* orthorhombic LaIrIn2 [#63]: r2SCAN+SOC volume 23.4 Å^3/atom
* monoclinic Si3GeC6 [#8]: r²SCAN volume 9.9 Å^3/atom
* CaLaPt4In2 [P-6m2]: PET-OMAD-S (machine-learned potential) volume 20.8 Å^3/atom
* monoclinic ZrBrClI2 [#5]: rev-vdW-DF2 volume 35.4 Å^3/atom
* trigonal NaLiZnO2 [#156]: MACE-MPA-0 (machine-learned potential) volume 11.3 Å^3/atom
* monoclinic Hf5Se8 [#12]: GGA-PBEsol volume 22.6 Å^3/atom
* tetragonal magnesium molybdate [#125]: r²SCAN volume 10.7 Å^3/atom [measured: MgMoO4 (C2/m): volume 13.23 Å³/atom (293 K, diffraction)]
* B2CS [I-42d]: HSE06 volume 8.7 Å^3/atom
* hexagonal Ta2MoN3 [#187]: GGA-PBEsol volume 10.4 Å^3/atom
* orthorhombic RbNa2As [#59]: GGA-PBEsol volume 31.2 Å^3/atom
* Cs2TlAs [Amm2]: r²SCAN volume 44.5 Å^3/atom
* Ti [P6/mmm]: r2SCAN+rVV10 volume 16.9 Å^3/atom [measured: Ti (P63/mmc): volume 17.64 Å³/atom (diffraction)]